{"compound": "orthorhombic ordered Mg0.75Hg0.25O", "space_group": "Cmmm, #65", "method": "r²SCAN", "mean electron mass [m_e]": 0.26}
{"compound": "orthorhombic VRu2", "space_group": "Immm, #71", "system": "(100) biaxial strain, ε = +0.8%", "method": "MACE-MPA-0 (machine-learned potential)", "remark": "without LO-TO splitting", "top optical phonon [cm-1]": 173}
{"compound": "orthorhombic Ga2PN", "space_group": "Pmc2_1, #26", "method": "OFR2", "remark": "doubtful: it includes the strain energy of another functional's geometry", "energy of mixing from GaN and GaP in the P63mc structure [meV/atom]": 163.9}
{"compound": "Be2Zn3S4Se", "space_group": "I-4m2", "method": "GGA-PBEsol", "elastic constant C13 [GPa]": 64.19, "elastic constant C33 [GPa]": 123.2, "elastic constant C44 [GPa]": 55.52, "Poisson's ratio (Hill average)": 0.280, "longitudinal speed of sound in a polycrystal [km/s]": 5.922, "transverse speed of sound in a polycrystal [km/s]": 3.272}
{"compound": "tetragonal VGeP", "space_group": "P4/nmm, #129", "system": "lattice parameters set to TaGeP values", "method": "vdW-DF-cx", "density of states within about 0.2 eV of the Fermi level [states/eV per atom]": 0.379}
{"compound": "rhombohedral Ti3O", "space_group": "R-3c, #167", "method": "SevenNet-l3i5 (machine-learned potential)", "volume [Å³/atom]": 13.9, "expt.": "Ti3O (P-31c): volume 13.72 Å³/atom (diffraction)"}
{"compound": "cubic Ba2AlTaO6", "space_group": "Fm-3m, #225", "system": "under an applied pressure of 4 GPa", "method": "DFT-LDA", "remark": "without LO-TO splitting", "top optical phonon [cm-1]": 821}
{"compound": "hexagonal Zr6MnIn2", "space_group": "P-62m, #189", "method": "r²SCAN", "energy of formation [eV/atom]": -0.21}
{"compound": "cubic Rb2PbZnF6", "space_group": "Fm-3m, #225", "method": "PET-MAD-S 1.6 (machine-learned potential)", "energy of formation [eV/atom]": -2.77}
{"compound": "triclinic SiGe3N4O2", "space_group": "P1, #1", "method": "SevenNet-0 (machine-learned potential)", "bulk modulus [GPa]": 84}
{"compound": "triclinic Cu2TlAlSeS3", "space_group": "P1, #1", "method": "GGA-PBEsol", "lowest optical phonon at the zone centre (negative if imaginary) [cm⁻¹]": 60.81}
{"compound": "cubic ordered Mg0.25Zn0.75Te", "space_group": "P-43m, #215", "system": "(110) plane strained biaxially by +3%, remaining dimensions unchanged", "method": "r²SCAN", "remark": "without LO-TO splitting", "top optical phonon [cm-1]": 246}
{"compound": "wurtzite GaAs", "space_group": "P6_3mc, #186", "system": "(11-20) biaxial strain, ε = -1%", "method": "r²SCAN", "lattice thermal conductivity across the c axis at 300 K [W/(m K)]": 40.39, "expt.": "unstrained GaAs (F-43m): thermal conductivity 0.46 W/(cm K), or 46 W/(m K) (high resistivity)"}
{"compound": "tetragonal Nb4Rh4Ga2BiSb", "space_group": "I-4, #82", "method": "B3LYP", "volume [Å³/atom]": 19.4}
{"compound": "tetragonal Ga2SbS4", "space_group": "I4/m, #87", "system": "(001) plane strained biaxially by +2.4%, remaining dimensions unchanged", "method": "GGA-PBEsol", "remark": "doubtful: a missing or small moment may come from starting with too little spin, or none", "density of states within about 0.2 eV of the Fermi level [states/eV per atom]": 0.631}
{"compound": "rhombohedral Sc2BiAs", "space_group": "R-3m, #166", "method": "PET-OMAD-S (machine-learned potential)", "remark": "without LO-TO splitting", "top optical phonon [cm-1]": 230}
{"compound": "tetragonal HfCu4Al3", "space_group": "P4/mmm, #123", "system": "lattice parameters set to HfIr4Al3 values", "method": "HSE", "density of states within about 0.2 eV of the Fermi level [states/eV per atom]": 0.267}
{"compound": "rhombohedral LaLu3O6", "space_group": "R3, #146", "method": "GGA-PBEsol", "remark": "without LO-TO splitting", "top optical phonon [cm-1]": 609}
{"compound": "rhombohedral Nb2Ru3Sn2", "space_group": "R3m, #160", "method": "r²SCAN", "lowest optical phonon at the zone centre (negative if imaginary) [cm⁻¹]": 117.5}
{"compound": "orthorhombic Al3Ni2", "space_group": "Immm, #71", "method": "PBEsol+DMFT", "largest lasting moment of a d shell in the paramagnet [μB]": 0.044, "largest instantaneous moment of a d shell [μB]": 0.946, "mass enhancement of the quasiparticles": 1.149}
{"compound": "hexagonal RbCdSb", "space_group": "P6_3/mmc, #194", "method": "r²SCAN", "mean electron mass [m_e]": 0.04}
{"compound": "monoclinic MgHg4SSeTe3", "space_group": "Cm, #8", "method": "HSE", "calculated smallest direct gap [eV]": 0.247}
{"compound": "orthorhombic Sc4As3Te", "space_group": "Cmmm, #65", "method": "GGA-PBEsol", "bulk modulus [GPa]": 88}
{"compound": "tetragonal SrYNO", "space_group": "P4/mmm, #123", "method": "DFT-LDA", "volume [Å³/atom]": 15.2}
{"compound": "orthorhombic Ag2SiSeTe2", "space_group": "Cmc2_1, #36", "method": "r²SCAN", "hole mass (harmonic mean over directions) [m_e]": 0.594}
{"compound": "monoclinic Co2NiSi3", "space_group": "C2/m, #12", "method": "HISS+SOC", "calculated band gap [eV]": 0.00}
{"compound": "D019 WIr3", "space_group": "P6_3/mmc, #194", "method": "mBEEF", "volume [Å³/atom]": 13.9, "expt.": "volume 14.35 Å³/atom (diffraction)"}
{"compound": "hexagonal PdIrGe", "space_group": "P6_3mc, #186", "method": "r2SCAN+D3(BJ)-ATM", "density of states within about 0.2 eV of the Fermi level [states/eV per atom]": 0.391}
{"compound": "tetragonal YCoAl5", "space_group": "P4/mmm, #123", "system": "uniaxial strain ε = +1% along [100]", "method": "r²SCAN", "density of states within about 0.2 eV of the Fermi level [states/eV per atom]": 0.257, "energy relative to the unstrained cell [meV/atom]": 1.017, "uniaxial stress, positive in tension [GPa]": 1.956}
{"compound": "tetragonal TaPd2Ga", "space_group": "P4/mmm, #123", "method": "r²SCAN", "energy of formation [eV/atom]": -0.43}
{"compound": "ScReNi4", "space_group": "F-43m", "method": "GGA-PBEsol", "elastic constant C44 [GPa]": 53.22, "largest spin moment on one atom [μB]": 0.825, "Poisson's ratio (Hill average)": 0.362, "longitudinal speed of sound in a polycrystal [km/s]": 5.358, "transverse speed of sound in a polycrystal [km/s]": 2.491, "elastic Debye temperature [K]": 361.6}
{"compound": "hexagonal SrCaNI", "space_group": "P6_3mc, #186", "method": "PET-MAD-S 1.6 (machine-learned potential)", "remark": "without LO-TO splitting", "top optical phonon [cm-1]": 450}